Computed values

Compound & Space group & measured & Theory & Remark & Highest zone-center phonon [cm⁻¹] \\
\hline
YTiO3 & Pm-3m & YTiO3 (Pnma): highest zone-centre phonon 650 cm⁻¹ (single crystal, 80 K, polarized Raman scattering) & PET-OMat-S (machine-learned potential) & without LO-TO splitting & 677 \\